compound & space group & system & theory & result & experimental value \\
\hline
Ag$_{3}$Au$_{4}$La$_{2}$ & - & (001)-cut slab, ca. 7 Å thick, in the ordered crystal's own setting, outermost Au sites occupied by Zn & DFT (r2SCAN) & density of states within about 0.2 eV of the Fermi level 0.889 states/eV per atom & - \\
CaGeLi$_{2}$ & Fm$\bar{3}$m, No. 225 & (110) face, slab thickness = 11.6 Å & r²SCAN+D3(BJ)-ATM & density of states within about 0.2 eV of the Fermi level 0.206 states/eV per atom & - \\
IS$_{4}$Ti$_{2}$Y & P4/mmm, No. 123 & (101) face, slab thickness = 4.1 Å & DFT (LDA) & density of states within about 0.2 eV of the Fermi level 0.909 states/eV per atom & - \\
Ni$_{2}$SbSn & Pmmn, No. 59 & (001) face, slab thickness = 13.5 Å & hybrid DFT (HSE06) & density of states within about 0.2 eV of the Fermi level 0.430 states/eV per atom & - \\
Co$_{3}$SiTi$_{2}$ & P6$_{3}$/mmc, No. 194 & (10$\bar{1}$0) face, slab thickness = 8.3 Å & SOGGA & density of states within about 0.2 eV of the Fermi level 1.169 states/eV per atom & - \\
Cu$_{6}$InSn & P$\bar{6}$m2, No. 187 & - & r²SCAN+D3(BJ) & density of states within about 0.2 eV of the Fermi level 0.294 states/eV per atom & - \\
Al$_{2}$PdTi$_{3}$ & Cmmm, No. 65 & - & DFT (LDA) & density of states within about 0.2 eV of the Fermi level 0.927 states/eV per atom & - \\
MgCu6Zn6 & P6/mmm & (10-11) surface, 7.6 Å film & hybrid DFT (HSE06) & density of states within about 0.2 eV of the Fermi level 0.301 states/eV per atom & - \\
NbPd$_{2}$ & - & (010)-cut slab, thickness ≈ 10 Å & DFT (r2SCAN) & density of states within about 0.2 eV of the Fermi level 0.821 states/eV per atom & - \\
Pt$_{2}$RuSc$_{3}$ & P$\bar{3}$m1, No. 164 & (10$\bar{1}$0) face, slab thickness = 3.9 Å & GAM & density of states within about 0.2 eV of the Fermi level 0.665 states/eV per atom & - \\
Cu$_{3}$Pd$_{2}$Y$_{2}$ & C2/m, No. 12 & (110) face, slab thickness = 7.7 Å & DFT (LDA) & density of states within about 0.2 eV of the Fermi level 0.563 states/eV per atom & - \\
Rh$_{3}$W & Pmmn, No. 59 & (001) face, slab thickness = 9.5 Å & hybrid DFT (HSE06) & density of states within about 0.2 eV of the Fermi level 0.654 states/eV per atom & - \\
Sr2Cu & I4/mmm & - & DFT (PBEsol) & density of states within about 0.2 eV of the Fermi level 0.989 states/eV per atom; mean Fermi velocity 3.885 10⁵ m/s; shear modulus (Hill average) 12.41 GPa; Young's modulus (Hill average) 31.24 GPa; elastic constant C11 48.65 GPa; elastic constant C12 8.73 GPa & - \\
Rh$_{2}$SrZn & R$\bar{3}$m, No. 166 & - & vdW-DF2 & density of states within about 0.2 eV of the Fermi level 0.774 states/eV per atom; mean Fermi velocity 2.068 10⁵ m/s & - \\
NaCl-type AmP & - & (110) face, slab thickness = 11.9 Å & HSEsol & density of states within about 0.2 eV of the Fermi level 0.285 states/eV per atom; spin polarisation near the Fermi level 99.86 %; largest spin moment on one atom 5.965 μB & - \\
Zr6Ga2Al & P-62m & - & OFR2 & density of states within about 0.2 eV of the Fermi level 1.180 states/eV per atom & - \\
Ta2WMo & P4mm & (110) surface, 9.0 Å film & DFT (PBEsol) & density of states within about 0.2 eV of the Fermi level 0.913 states/eV per atom & - \\
GaTi$_{3}$ & - & (111)-cut slab, thickness ~9 Å, Au replacing the outermost Ga atoms & DFT (r2SCAN) & density of states within about 0.2 eV of the Fermi level 0.850 states/eV per atom; spin polarisation near the Fermi level -1.49 %; largest spin moment on one atom 0.828 μB & - \\
AuCo$_{2}$Zr$_{2}$ & P4/mbm, No. 127 & (101) face, slab thickness = 10.3 Å & EV93 & density of states within about 0.2 eV of the Fermi level 0.816 states/eV per atom & - \\
Al$_{4}$Ir$_{3}$Rh & I4/mmm, No. 139 & (100) face, slab thickness = 4.2 Å & HSE12 & density of states within about 0.2 eV of the Fermi level 0.436 states/eV per atom & - \\
CaZn2GaSi & I-4m2 & - & mBEEF & density of states within about 0.2 eV of the Fermi level 0.213 states/eV per atom & - \\
fcc Co & - & - & DFT (LDA) & density of states within about 0.2 eV of the Fermi level 1.190 states/eV per atom; mean Fermi velocity 3.627 10⁵ m/s; spin polarisation near the Fermi level -61.70 %; largest spin moment on one atom 1.569 μB; magnetocrystalline anisotropy (positive for an easy axis) 0.000 meV/atom; magnetocrystalline anisotropy per volume (positive for an easy axis) 0.000 MJ/m³ & magnetic anisotropy constant -0.12 MJ/m³ (fcc); Co (cubic close-packed (fcc), nanocrystalline, Fm-3m): ordered moment 1.8 μB (film, 21.6 nm, for Co, 300 K, SQUID magnetometry) \\
WTi2VC4 & R3m & (11-20) surface, 6.0 Å film & r²SCAN+SOC & density of states within about 0.2 eV of the Fermi level 0.458 states/eV per atom & - \\
N$_{5}$Zr$_{4}$ & - & (100)-cut slab, thickness ~11 Å, C replacing the outermost N atoms & DFT (PBEsol) & density of states within about 0.2 eV of the Fermi level 0.147 states/eV per atom & - \\
Cu$_{2}$Pd$_{5}$Sb & I4/mmm, No. 139 & (100) face, slab thickness = 10.1 Å & DFT (PBEsol) & density of states within about 0.2 eV of the Fermi level 0.476 states/eV per atom & - \\
C$_{3}$Mo$_{2}$W$_{4}$ & Cm, No. 8 & - & OFR2 & density of states within about 0.2 eV of the Fermi level 0.601 states/eV per atom & - \\
TaNbSn & I4mm & (100) surface, 7.0 Å film & DFT (r2SCAN) & density of states within about 0.2 eV of the Fermi level 0.882 states/eV per atom & - \\
As$_{2}$Ni$_{3}$Sb$_{2}$ & P2$_{1}$/c, No. 14 & (010) face, slab thickness = 15.9 Å & r²SCAN+rVV10 & density of states within about 0.2 eV of the Fermi level 0.523 states/eV per atom & - \\
Pd5Au2Zn2 & C2/m & (010) surface, 6.0 Å film & DFT (PBEsol) & density of states within about 0.2 eV of the Fermi level 0.692 states/eV per atom & - \\
Ag$_{2}$GaInY$_{4}$ & R$\bar{3}$m, No. 166 & (11$\bar{2}$0) face, slab thickness = 5.1 Å & DFT (LDA) & density of states within about 0.2 eV of the Fermi level 1.046 states/eV per atom & - \\
TiIr4Al5 & P4/mmm & (110) surface, 8.3 Å film & DFT (r2SCAN) & density of states within about 0.2 eV of the Fermi level 0.482 states/eV per atom & - \\
Ge$_{6}$NbTi$_{2}$ & C222, No. 21 & (001) face, slab thickness = 13.5 Å & r²SCAN+D3(BJ) & density of states within about 0.2 eV of the Fermi level 0.629 states/eV per atom & - \\